DFT results

CBiO3, nanosheet / HSE06 / computed maximum gap around the Fermi energy 3.317 eV / computed energy of the lowest unoccupied state relative to the highest occupied state 3.317 eV
spinel MnSc2S4 / HSE06 (remark: not the ground state) / computed maximum gap around the Fermi energy 1.946 eV / computed energy of the lowest unoccupied state relative to the highest occupied state 1.946 eV / highest spin magnetic moment among all atomic sites 4.487 μB [experimental value: ordered moment 5.27 μB (cubic spinel, single crystal, for Mn, 1.38 K, single-crystal neutron diffraction refinement)]
ordered AlP0.125As0.875 [R3, #146] / B3PW91 / computed maximum gap around the Fermi energy 1.519 eV / computed energy of the lowest unoccupied state relative to the highest occupied state 1.519 eV
PBr5 [Pbcm, #57] / r2SCAN / computed maximum gap around the Fermi energy 2.101 eV / computed energy of the lowest unoccupied state relative to the highest occupied state 2.101 eV
BiPbO2F [P21/m, #11], neutral oxygen vacancy (next to 1 Bi and 3 Pb), 30 atoms/cell / r2SCAN / computed maximum gap around the Fermi energy 1.327 eV / computed energy of the lowest unoccupied state relative to the highest occupied state 0.930 eV
AlSr2GeAs [P-1, #2], neutral germanium on the aluminum site, 30 atoms/cell / HSE06 / computed maximum gap around the Fermi energy 0.285 eV / computed energy of the lowest unoccupied state relative to the highest occupied state 0.000 eV
MnMg2CaSe4 [Fmmm, #69], bismuth substituting for selenium (next to 1 Ca, 4 Mg and 1 Mn), 1 of 16 replaced / HSE06 / computed maximum gap around the Fermi energy 0.580 eV / computed energy of the lowest unoccupied state relative to the highest occupied state 0.390 eV / total spin moment per cell 1 μB / highest spin magnetic moment among all atomic sites 4.582 μB
Ca3AsP2 [P-62m, #189], neutral calcium vacancy (site 1 of 2), 36 atoms/cell / HSE06 / computed maximum gap around the Fermi energy 0.785 eV / computed energy of the lowest unoccupied state relative to the highest occupied state 0.000 eV
Zn2CdSTe2 [I-4m2, #119], neutral cadmium on the zinc site, 30 atoms/cell / GW (G₀W₀@r2SCAN) / computed maximum gap around the Fermi energy 1.664 eV / computed energy of the lowest unoccupied state relative to the highest occupied state 1.664 eV
ordered Mg0.5Cd0.5S [P-4m2, #115] / HSE06 / computed maximum gap around the Fermi energy 3.142 eV / computed energy of the lowest unoccupied state relative to the highest occupied state 3.142 eV
Sn2Ge3Si7 [Cm, #8] / HSE06 / computed maximum gap around the Fermi energy 0.772 eV / computed energy of the lowest unoccupied state relative to the highest occupied state 0.772 eV
CuC2N3 [Cmcm], Ir substituting for Cu, 1 in 6 / HISS (remark: doubtful) / computed maximum gap around the Fermi energy 1.838 eV
stannite Cu2ZnGeSe4 [I-42m], Cr substituting for Ge, 1 in 4 / HSE06 / computed maximum gap around the Fermi energy 0.513 eV / computed energy of the lowest unoccupied state relative to the highest occupied state 0.513 eV / total spin moment per cell 2 μB / highest spin magnetic moment among all atomic sites 2.857 μB [experimental value: undoped Cu2ZnGeSe4 (tetragonal): band gap 1.63 eV]
B5P3AsSb [R3m, #160], silicon substituting for phosphorus (site 3 of 3), 1 of 12 replaced / SCAN+rVV10 / computed maximum gap around the Fermi energy 0.680 eV / computed energy of the lowest unoccupied state relative to the highest occupied state 0.000 eV
Ba2LaRuO6 [P-1], Lu substituting for Ba, 25% Lu / PBE0 (remark: not the ground state; doubtful) / computed maximum gap around the Fermi energy 1.251 eV / computed energy of the lowest unoccupied state relative to the highest occupied state 1.251 eV
Fr2NaRhF6 [Fm-3m] / PBEsol / computed maximum gap around the Fermi energy 1.865 eV / computed energy of the lowest unoccupied state relative to the highest occupied state 1.865 eV
ordered HfSn0.5Ge0.5O4 [Pmmm, #47] / HSE06 / computed maximum gap around the Fermi energy 3.399 eV / computed energy of the lowest unoccupied state relative to the highest occupied state 3.399 eV
HfGe3Si2N8 [C2/m, #12], neutral silicon on the germanium site (6-fold site), 28 atoms/cell / HSE06 / computed maximum gap around the Fermi energy 2.265 eV / computed energy of the lowest unoccupied state relative to the highest occupied state 2.265 eV
Sr2MnSi2O7 [P-421m] / PBE0-1/3 / computed maximum gap around the Fermi energy 5.693 eV / computed energy of the lowest unoccupied state relative to the highest occupied state 5.693 eV / highest spin magnetic moment among all atomic sites 4.301 μB
ordered Mg0.2Hg0.8Se0.2Te0.8 [Imm2, #44], neutral tellurium vacancy (site 3 of 4), 30 atoms/cell / r2SCAN+D3(BJ)-ATM / computed maximum gap around the Fermi energy 0.692 eV / computed energy of the lowest unoccupied state relative to the highest occupied state 0.692 eV
ordered CdSe0.75Te0.25 [Pc, #7] / LC-ωPBE / computed maximum gap around the Fermi energy 6.019 eV / computed energy of the lowest unoccupied state relative to the highest occupied state 6.019 eV
Cd4ZnTe5 [I-4m2], neutral Zn-on-Cd antisite (site 1 of 2), 30-atom cell / HSE06 / computed maximum gap around the Fermi energy 1.565 eV / computed energy of the lowest unoccupied state relative to the highest occupied state 1.565 eV [experimental value: Cd0.8Zn0.2Te (alloy, F-43m): optical gap 1.57 eV (300 K, transmission cut-on energy, optical transmission)]
BiAlCa2O6 [P21/c, #14], tin substituting for bismuth, 1 of 4 replaced / PBEsol (remark: doubtful: the result may have an error that comes from the set-up or the analysis) / computed maximum gap around the Fermi energy 2.281 eV
MoCs2OBr5 [I4mm, #107], sulfur substituting for oxygen, 1 of 4 replaced / SCAN0 / computed maximum gap around the Fermi energy 3.135 eV / computed energy of the lowest unoccupied state relative to the highest occupied state 3.135 eV / total spin moment per cell 4 μB / highest spin magnetic moment among all atomic sites 1.174 μB
tetragonal scheelite VBiO4 [I41/a, #88], nickel substituting for vanadium, 1 of 4 replaced / PBEsol / computed maximum gap around the Fermi energy 0.605 eV / computed energy of the lowest unoccupied state relative to the highest occupied state 0.000 eV
ordered Hg0.25Zn0.75Se [Pmn21, #31], cadmium substituting for zinc (site 2 of 2), Cd doping level: 16.7% / HSE06 / computed maximum gap around the Fermi energy 1.501 eV / computed energy of the lowest unoccupied state relative to the highest occupied state 1.501 eV
CaSc2O4 [I41/amd] / revM11 / computed maximum gap around the Fermi energy 11.50 eV / computed energy of the lowest unoccupied state relative to the highest occupied state 11.50 eV
SiO2 [P1, #1] / DD-RSH-CAM / computed maximum gap around the Fermi energy 11.33 eV / computed energy of the lowest unoccupied state relative to the highest occupied state 11.33 eV [experimental value: SiO2 (phase not stated): band gap 9.0 eV (300 K)]
GaPSe4 [P-42c, #112] / HSE06+D3(BJ) / computed maximum gap around the Fermi energy 2.207 eV / computed energy of the lowest unoccupied state relative to the highest occupied state 2.207 eV
ThSe2Cl2 [C2/m, #12] / mTASK / computed maximum gap around the Fermi energy 2.049 eV / computed energy of the lowest unoccupied state relative to the highest occupied state 2.049 eV
PdRb2O2 [Cmc21, #36], potassium substituting for rubidium (4-fold site), 1 of 12 replaced / SCAN / computed maximum gap around the Fermi energy 1.694 eV / computed energy of the lowest unoccupied state relative to the highest occupied state 1.694 eV
β-B3Si / mBJ / computed maximum gap around the Fermi energy 1.834 eV / computed energy of the lowest unoccupied state relative to the highest occupied state 1.834 eV [experimental value: band gap 2.0 eV (diffuse reflectance)]